First-principles data

With DFT-LDA, we obtain for Sn3GeS2Se6 [P3m1] (+0.8% biaxial strain in the (0001) plane) an energy relative to the unstrained cell of 1.176 meV/atom and a mean in-plane stress, positive in tension of 0.935 GPa.
With DFT (r2SCAN), we obtain for Ta2WCO2 [Amm2] (on the lattice of Ta2WCN2) a density of states within about 0.2 eV of the Fermi level of 0.520 states/eV per atom, a Drude plasma energy (mean over directions) of 3.863 eV and a resistivity times mean free path, ρλ (mean over directions) of 12.97 10⁻¹⁶ Ω m².
With HISS, we obtain for ZnHg$_{3}$MgTe$_{5}$ [R3m] (-1.2% uniaxial strain along [11-20]) a volume of 33 Å³/atom.
Calculations on PdY [Cmcm] with DFT (r2SCAN) yield a lowest optical phonon at the zone centre (negative if imaginary) of 91.79 cm⁻¹.
With DFT (r2SCAN), we obtain for C49 titanium disilicide (remark: without LO-TO splitting) a top optical phonon of 475 cm-1.
Calculations on tin sesquiselenide [C2/m] with r2SCAN+rVV10 yield a volume of 26 Å³/atom.
With PET-MAD-S 1.6 (machine-learned potential), we obtain for Mo$_{4}$Nb$_{2}$TaTi [R$\bar{3}$m] an elastic constant C44 of 55.54 GPa, a Poisson's ratio (Hill average) of 0.344, a longitudinal speed of sound in a polycrystal of 4.751 km/s, a transverse speed of sound in a polycrystal of 2.315 km/s and an elastic Debye temperature of 303.0 K.
With HSE06+D3, we obtain for In$_{2}$Br$_{5}$Cl [P1] a mean distance from Br to its 2 nearest neighbours of 2.683 Å.
With AM05, we obtain for HgCaBr$_{2}$ [R$\bar{3}$m] a calculated smallest direct gap of 3.490 eV.
With r2SCAN+rVV10, we obtain for Cd$_{3}$Mg$_{2}$SeTe$_{4}$ [R3m] (+1.6% biaxial strain in the (10-10) plane) a volume of 33 Å³/atom.
Calculations on YLaO$_{2}$H$_{2}$ [P$\bar{4}$m2] with hybrid DFT (HSE06) yield a calculated band gap of 4.4 eV.
Calculations on AgCu2VSe4 [P-42m] with DFT-LDA (remark: doubtful: it includes the strain energy of another functional's geometry) yield an energy of formation of -0.4 eV/atom.
With DFT (r2SCAN), we obtain for ZrCuSn [P-6m2] (on the lattice of ZrCuGa) a density of states within about 0.4 eV of the Fermi level of 0.406 states/eV per atom, a Drude plasma energy (mean over directions) of 2.273 eV, a Drude plasma energy (in the basal plane) of 2.269 eV, a Drude plasma energy (along c) of 2.282 eV, a resistivity times mean free path, ρλ (mean over directions) of 25.53 10⁻¹⁶ Ω m² and a resistivity times mean free path, ρλ (in the basal plane) of 25.60 10⁻¹⁶ Ω m².
Calculations on RhAgNa$_{2}$Cl$_{6}$ [R3] with DFT (PBEsol) yield a shear modulus (Hill average) of 7.23 GPa, a Young's modulus (Hill average) of 19.03 GPa, an elastic constant C11 of 38.37 GPa, an elastic constant C12 of 21.01 GPa and an elastic constant C13 of 8.92 GPa.
With hybrid DFT (HSE06), we obtain for In$_{2}$MgSc$_{3}$ [P4/mmm] a density of states within about 0.2 eV of the Fermi level of 0.534 states/eV per atom, a shear modulus (Hill average) of 35.03 GPa, a Young's modulus (Hill average) of 89.28 GPa, an elastic constant C11 of 82.18 GPa, an elastic constant C12 of 52.39 GPa and an elastic constant C13 of 60.37 GPa.
Calculations on AuZrGe$_{2}$ [P4/mmm] with PET-MAD-S 1.6 (machine-learned potential) yield an elastic constant C44 of 41.44 GPa and a Poisson's ratio (Hill average) of 0.371.
With DFT (PBEsol), we obtain for SnSi$_{3}$O$_{8}$ [P3] (remark: doubtful) a hole mass (harmonic mean over directions) of 2.374 m_e.
Calculations on SnCdSe$_{2}$ [P4/mmm] (on the lattice of CdHgSe2) with WC yield a lowest optical phonon at the zone centre (negative if imaginary) of 37.90 cm⁻¹.
Calculations on Au$_{2}$MgSc [P4/mmm] with PET-OMat-S (machine-learned potential) yield a lowest optical phonon at the zone centre (negative if imaginary) of 60.31 cm⁻¹.
With PET-OMAD-S (machine-learned potential), we obtain for AlGeSb [R$\bar{3}$m] an elastic constant C44 of 22.82 GPa, a Poisson's ratio (Hill average) of 0.288, a Vickers hardness (empirical estimate) of 3.728 GPa, a longitudinal speed of sound in a polycrystal of 4.323 km/s, a transverse speed of sound in a polycrystal of 2.358 km/s and an elastic Debye temperature of 259.1 K.
Calculations on CuBiSeO [P4/nmm] with DFT (PBEsol) yield a lowest optical phonon at the zone centre (negative if imaginary) of 52.83 cm⁻¹, a mean lattice thermal conductivity at 300 K of 1.853 W/(m K), a lattice thermal conductivity across the c axis at 300 K of 2.284 W/(m K), a lattice thermal conductivity along the c axis at 300 K of 0.990 W/(m K) and a mean lattice thermal conductivity at 300 K with a single isotope of each element of 1.855 W/(m K). As measured, CuBiSeO (P4/nmm) has a thermal conductivity of 0.6 W/(m K) (ZrCuSiAs type, 298 K, undoped), a thermal conductivity of 0.89 W/(m K) (polycrystal, 90% dense, 300 K, laser flash) and a thermal conductivity of 0.52 W/(m K) (298 K, lattice part, undoped).
Calculations on AlInPSb [P3m1] with DFT (PBEsol) (remark: without LO-TO splitting) yield a top optical phonon of 404 cm-1.
Calculations on BaSrZn2In2 [P-3m1] with hybrid DFT (HSE06) yield a density of states within about 0.2 eV of the Fermi level of 0.328 states/eV per atom, a shear modulus (Hill average) of 23.98 GPa, a Young's modulus (Hill average) of 58.32 GPa, an elastic constant C11 of 82.37 GPa, an elastic constant C12 of 20.41 GPa and an elastic constant C13 of 16.15 GPa.
With DFT (r2SCAN), we obtain for PbMg$_{2}$SiP$_{4}$ [I$\bar{4}$] a mean electron mass of 0.36 m_e.
With DFT (PBEsol), we obtain for Al$_{4}$PAs$_{2}$Sb [P$\bar{4}$2m] a calculated band gap of 0.5 eV.
Calculations on Cu$_{7}$Pd [Fm$\bar{3}$m] with MS-PBEl yield a volume of 12 Å³/atom.
Calculations on Tl$_{2}$SiSe$_{3}$ [P$\bar{1}$] (-0.8% biaxial strain in the (001) plane) with DFT (PBEsol) yield a volume of 28 Å³/atom.
Calculations on Al$_{2}$GaP$_{2}$As [P3m1] (+1% uniaxial strain along [11-20]) with DFT (PBEsol) yield a volume of 21 Å³/atom.
Calculations on SnBaLiNaO$_{4}$ [I$\bar{4}$] with MACE-MPA-0+D3(BJ) (machine-learned potential) yield an energy of formation of -2.2 eV/atom.
With DFT (r2SCAN), we obtain for CaSc2O4 [P21/m] a lowest optical phonon at the zone centre (negative if imaginary) of 95.26 cm⁻¹, a mean electronic relative permittivity of 3.864 and a long-wavelength refractive index (mean over directions) of 1.966.
With DFT (r2SCAN), we obtain for Sn$_{2}$CdZnP$_{2}$As$_{2}$ [C2] (+1% uniaxial strain along [001]) a lattice constant a of 8.324 Å, a lattice constant b of 11.69 Å, a lattice constant c of 5.919 Å, a density of 5.117 g/cm³, a mean distance to the nearest neighbour of 2.478 Å and a shortest distance from Sn to its first shell of neighbours of 2.538 Å.
Calculations on CuZn2AlTe4 [I-42m] with MACE-MPA-0 (machine-learned potential) yield a volume of 29 Å³/atom.